Computed values

Task: estimate the r2SCAN result for PrPdZn (space group P-62m, No. 189).
Answer: mean atomic volume 21.2 Å^3/atom

Q: What does HSE06 give for Ag16In7SbB8S32 (space group P1) (no spin)?
A: The mean atomic volume is 20.3 Å^3/atom.

Q: What does r2SCAN give for hexagonal Laves phase FeBe2?
A: The mean atomic volume is 8.6 Å^3/atom.
In the lab, it shows a volume of 8.84 Å³/atom (diffraction).

Task: estimate the SCAN result for Ba2Ag2Te3 (space group C2/m, No. 12).
Answer: mean atomic volume 33.4 Å^3/atom

Q: What does HSEsol give for Ag8In8NTe15 (space group C2, No. 5)?
A: The mean atomic volume is 31.1 Å^3/atom.

Task: estimate the r2SCAN result for Fe2Ga5 (space group P4/mbm, No. 127).
Answer: mean atomic volume 14.5 Å^3/atom

Q: What does r2SCAN+D4 give for Th2SiCl2 (space group P-3m1)?
A: The mean atomic volume is 28.4 Å^3/atom.

Task: estimate the r2SCAN result for La4Pt2Bi (space group Cmcm).
Answer: mean atomic volume 32.2 Å^3/atom